Q: What does DFT-r2SCAN give for FeCoPt2 in Fm-3m, cubic (remark: not the ground state)?
A: The DOS within ~0.2 eV of EF is 0.681 states/eV per atom, the Fermi-surface average of vF is 4.500 10⁵ m/s, the spin polarization near the Fermi level is -63.21 % and the max. atomic spin moment ms is 3.238 Bohr magnetons.

Q: What does GLLB-SC give for Cs2PtC2 in P-3m1, trigonal (-0.75% biaxial strain in the (10-10) plane) (remark: doubtful)?
A: The directional harmonic mean hole mass ⟨1/mh*⟩⁻¹ is 0.529 m_e.

Task: estimate the DFT-PBEsol result for InAlP2 in P-4m2, tetragonal (-0.5% uniaxial strain along [001]).
Answer: volume per atom 22.7 Å^3/atom

Q: What does PBE+U give for Eu2Ir4AlSi4 in Cmcm, orthorhombic?
A: The magnetic moment is 0.00 μB/atom.

Q: What does DFT-PBE give for B2NP in P3m1, trigonal (+2% biaxial strain in the (11-20) plane, other dimensions held)?
A: The mean nearest-neighbour distance is 1.716 Å, the shortest center-to-vertex distance in the P coordination polyhedron is 1.868 Å and the distance from phosphorus to the furthest atom in its first coordination sphere is 2.024 Å.

Q: What does DFT-PBE give for a sheet of BiSbSe3 (-1% uniaxial strain along a shortest lattice vector)?
A: The strain energy per atom is 0.613 meV atom⁻¹ and the uniaxial membrane stress (negative in compression) is -0.647 N/m.

Task: estimate the rev-vdW-DF2 result for double perovskite Cs2CuBiCl6.
Answer: volume per atom 29.3 Å^3/atom

Experiment gives PbHfO3 (Pbam) a volume of 14.10 Å³/atom (100 K, diffraction).
Q: What does DFT-PBE give for cubic lead hafnate in Pm-3m, cubic?
A: The volume per atom is 14.2 Å^3/atom.